Computed values

- baddeleyite-type NbNO [P21/c], (001) surface, 10.3 Å film: DFT (PBE) EA 5.17 eV
- NaBiO2 [C2/c], (001) surface, 9.6 Å film: LAK EA 2.36 eV
- SnBiSbTe$_4$, neutral Te-site vacancy (next to 3 Sb and 3 Sn) in a sheet, supercell of 28 atoms: HSE06@PBE (remark: doubtful) EA 4.07 eV
- InAlN2 [P3m1], (11-20) surface, 6.6 Å film: DFT (PBEsol) EA 4.32 eV
- GeSiN$_2$O(010) surface [Cm, #8], 6.0-Å-thick slab: PBE+D3 EA 4.76 eV
- ordered Ge$_{0.5}$Si$_{0.5}$O$_2$(100) surface [P$\bar{4}$2$_1$m, #113], 8.6-Å-thick slab: DFT (PBE) EA 5.31 eV
- α-GeSe [Pnma], sheet, 2 layers: DFT (PBE) EA 3.49 eV; vs measured: GeSe (Pnma): electron affinity 4.27 eV (ionisation energy less the band gap)
- α-sodium metaaluminate(11$\bar{2}$0) surface, 4.3-Å-thick slab: DFT (PBEsol) EA 2.41 eV
- antimony triselenide [Pnma, #62], nanosheet, 1-layer slab: HSE06@PBE EA 4.12 eV; vs measured: Sb2Se3 (Pnma): electron affinity 4.15 eV
- corundum-type indium(III) oxide(0001) surface, 9.8-Å-thick slab: DFT (PBE) EA 5.10 eV; vs measured: In2O3 (Ia-3): electron affinity 4.5 eV
- MgPbSSe(11$\bar{2}$0) surface [R3m, #160], 8.1-Å-thick slab: hybrid DFT (HSE06) EA 3.04 eV
- GaAlO$_3$(010) surface [Cc, #9], 5.6-Å-thick slab: r2SCAN+rVV10 EA 3.64 eV
- LaLuS$_3$(100) surface [P2$_1$/m, #11], 13.7-Å-thick slab: PBE+D3(BJ) EA 3.35 eV
- ordered ZnSe$_{0.2}$Te$_{0.8}$(100) surface [Imm2, #44], 6.4-Å-thick slab: PBE+D3 EA 3.31 eV
- ordered Sn$_{0.5}$Si$_{0.5}$O$_2$(010) surface [Cmmm, #65], 12.9-Å-thick slab: DFT (r2SCAN) EA 5.37 eV
- ordered Sr$_{0.5}$Ca$_{0.5}$H$_2$, film, in (010) orientation,, thickness ≈ 14 Å, indices referred to the ordered cell: DFT (PBEsol) EA 1.10 eV
- Zn2PI, sheet: hybrid DFT (HSE06) (remark: doubtful) EA 2.51 eV
- Ga2TeSe [P-3m1], sheet, 1 layer: hybrid DFT (HSE06) (remark: doubtful) EA 3.45 eV
- 1T-PtS2 [P-3m1], sheet, 4 layers: rev-vdW-DF2 EA 5.14 eV
- PbGeS$_2$, nanosheet: hybrid DFT (HSE06) EA 2.61 eV
- H$_4$NBr phase IV(110) surface, 11.2-Å-thick slab: DFT (r2SCAN) EA 1.46 eV
- SnZnSSe [R3m, #160], nanosheet, thickness of 3 layers: HSE06@PBE (remark: doubtful) EA 3.80 eV
- GaAlNP(11$\bar{2}$0) surface [P3m1, #156], 7.0-Å-thick slab: SCAN EA 3.66 eV
- AgP2BiSe6 [R-3], sheet, 3 layers: PBE+D3(BJ) (remark: doubtful) EA 4.27 eV
- cadmium sulphide(11$\bar{2}$0) surface [P6$_3$/mmc, #194], 15.3-Å-thick slab: DFT (PBE) EA 4.95 eV; vs measured: CdS (P63mc): electron affinity 4.5 eV (approximate value)
- ordered Cd$_{0.75}$Zn$_{0.25}$Se(010) surface [Cm, #8], 4.2-Å-thick slab: DFT (PBEsol) EA 3.68 eV
- SrCaPCl(110) surface [P4/mmm, #123], 6.1-Å-thick slab: revPBE+D3(BJ) EA 2.01 eV
- WSSe [Imm2, #44], nanosheet, thickness of 2 layers: DFT (PBE) EA 3.77 eV
- monoclinic KO3Cl [P21/m], (010) surface, 8.4 Å film: DFT (r2SCAN) EA 1.20 eV
- Ruddlesden-Popper barium orthostannate(001) surface [I4/mmm, #139], 6.6-Å-thick slab: HSE06@PBE EA 1.05 eV
- ordered In$_{0.5}$Ga$_{0.5}$N, film, in (11$\bar{2}$0) orientation,, film thickness ~8 Å, plane indexed on the ordered lattice, Sc replacing the outermost In atoms: DFT (PBEsol) EA 2.97 eV
- Li$_9$Bi$_2$Sb(001) surface [Immm, #71], 14.0-Å-thick slab: r2SCAN+D3(BJ) EA 2.81 eV